Simulation summary

[PET-OMat-S (machine-learned potential)] rhombohedral ordered In0.6Al0.4As0.6Sb0.4 [R3m]: lowest optical phonon frequency at Γ (imaginary shown as negative) = 28.40 cm^-1
[DFT-PBEsol] tetragonal PtRhW6 [P4/mmm]: DOS within ~0.2 eV of EF = 0.872 states/eV per atom
[HSEsol] tetragonal ordered Hf0.25Ti0.75O2 [P-4m2]: theoretical lowest direct bandgap = 3.567 eV
[DFT-PBEsol] Au12Sn3Sb [Pmm2]: ΔEf = -0.05 eV per atom
[PET-OMat-S (machine-learned potential)] trigonal CuAl2 [P-3m1], (11-20) biaxial strain, ε = +3%: energy difference ΔE with respect to the unstrained lattice = 13.64 meV/atom, mean in-plane stress (negative in compression) = 4.929 GPa
[PET-OMat-S (machine-learned potential)] cubic Co2CuS4 [Fd-3m], (001) biaxial strain, ε = -0.8%: atomic volume = 15.1 Å^3/atom; vs experiment: unstrained Co2CuS4 (Fd-3m): volume = 15.14 Å³/atom (diffraction)
[PBE+D3(BJ)] monoclinic ordered MoS0.25Se1.5Te0.25 [Pm], uniaxially strained by +3% along [010]: lattice parameter along the a axis = 5.651 Å, lattice constant b = 3.388 Å, lattice parameter c = 12.76 Å, mass density = 6.918 g/cm^3, ⟨dNN⟩ = 2.507 Å, shortest S–neighbor distance in the first coordination shell = 2.392 Å
[DFT-PBEsol] orthorhombic Sn8AgCo [C222]: DOS within ~0.2 eV of EF = 0.390 states/eV per atom
[GW (G0W0 from PBE)] rutile MgF2 [P42/mnm]: theoretical lowest direct bandgap = 11.12 eV; vs experiment: optical gap = 11.8 eV (single crystal)
[DFT-PBE] monoclinic Al2Zn3Ge3N8 [Pm], uniaxially strained by -0.8% along [100]: DOS within ~0.4 eV of EF = 0.138 states/eV per atom
[DFT-PBE] Si8GeCSn6 [Cm], +1.6% uniaxial strain along [001]: atomic volume = 24.5 Å^3/atom
[SevenNet-0 (machine-learned potential)] GaBiO4 [P3121]: stiffness matrix element C44 = 6.27 GPa, νH = 0.373, longitudinal sound speed in the polycrystalline material = 2.133 km/s, polycrystalline transverse sound velocity = 0.961 km/s, Debye temperature from elastic constants = 127.9 K
[DFT-PBEsol] Zr2AlC MAX phase [P63/mmc], -1% biaxial strain in the (0001) plane: DOS within ~0.2 eV of EF = 0.344 states/eV per atom, energy difference ΔE with respect to the unstrained lattice = 3.277 meV/atom, mean in-plane stress (negative in compression) = -3.093 GPa
[DFT (LDA)] TiTa [Cmmm], -0.5% biaxial strain in the (010) plane (remark: doubtful: it includes the strain energy of another functional's geometry): energy difference ΔE with respect to the unstrained lattice = -4.511 meV/atom
[DFT-r2SCAN] cubic FeRu2Si [Fm-3m]: magnetic moment = 1.02 Bohr magnetons per atom
[PBE0@PBE] monoclinic KH2PO3Te [Cm]: theoretical energy gap = 4.82 eV
[PBE+D2] antifluorite Li2Te: total (electronic + ionic) dielectric constant = 6.9
[PBE+D3(BJ)] 1T-HfS2, [1-100]–[0001] shear strain: +2.25% (remark: doubtful): electron effective mass = 0.55 mₑ
[DFT-PBE] hexagonal ordered W0.5Mo0.5Co3 [P-6m2]: magnetic moment = 0.23 Bohr magnetons per atom
[DFT-PBE] rhombohedral AlCrLa2O6 [R-3]: magnetic moment = 0.30 Bohr magnetons per atom
[DFT-r2SCAN] tetragonal BiTaK2O6 [P4/mmm]: ΔEf = -2.05 eV per atom
[DFT-PBE] rhombohedral Al2CS [R3m], (0001) biaxial strain, ε = -2%: atomic volume = 15.2 Å^3/atom
[DFT-r2SCAN] orthorhombic TaLaO4: ΔEf = -3.56 eV per atom
[DFT-PBEsol] α-PbO2-type SnO2 [Pbcn]: lattice parameter along the a axis = 4.748 Å, lattice constant b = 5.757 Å, lattice parameter c = 5.254 Å, mass density = 6.971 g/cm^3, ⟨dNN⟩ = 2.043 Å; vs experiment: a = 4.714, b = 5.727, c = 5.214 Å (powder, X-ray diffraction, on the paper's own axes); SnO2 (tetragonal, P42/mnm): density = 7 g/cm³
[DFT-PBE] Sc5Al2N7 [R-3m]: mass density = 4.193 g/cm^3, ⟨dNN⟩ = 2.187 Å, lattice parameter along the a axis = 3.119 Å, lattice parameter c = 53.15 Å, mean Al-site bond distance (CN = 6) = 2.127 Å
[PBE+D3(BJ)] monoclinic Sn3S5Se [Cm]: ΔEf = -0.50 eV per atom
[r2SCAN+SOC] orthorhombic ordered Sn0.5Ge0.5 [Imm2] (remark: doubtful: it includes the strain energy of another functional's geometry): ΔEf = 0.07 eV per atom
[DFT-PBEsol] LaFe3B4O12 [R32], -0.75% biaxial strain in the (0001) plane (remark: not the ground state; doubtful): electron effective mass = 7.57 mₑ
[PBE+U] monoclinic Mn3Ca2O8 [C2/m]: magnetic moment = 0.69 Bohr magnetons per atom
[DFT-r2SCAN] YScGaN3 [P3m1]: electron effective mass = 0.38 mₑ
[DFT-PBEsol] tetragonal ordered BaZr0.5Ti0.5O3 [P4/mmm], (100) biaxial strain, ε = -0.5% (remark: doubtful): hole conductivity effective mass (directional harmonic mean) = 1.166 mₑ
[PET-OMat-S (machine-learned potential)] hexagonal WC [P-6m2], -3% biaxial strain in the (0001) plane, other dimensions held: energy difference ΔE with respect to the unstrained lattice = 57.63 meV/atom, mean in-plane stress (negative in compression) = -31.23 GPa